## Ru2CeP2 in I4/mmm
LDA results
volume: 15.4 Å³/atom

## ScLaO3 in P2/c, lattice fixed to that of LaLuO3
HSE06 results
calculated smallest direct gap: 5.042 eV
lab value: unstrained ScLaO3 (Pnma): band gap = 6.0 eV (onset of optical conductivity)

## LaZnAl in P63mc, +1.12% shear strain between [11-20] and [1-100]
HSE06 results
calculated band gap: 0.00 eV

## Pb in Pm-3n
rSCAN results
remark: doubtful: the k-mesh, or the interpolation on it, may be too coarse
density of states within about 0.2 eV of the Fermi level: 0.626 states/eV per atom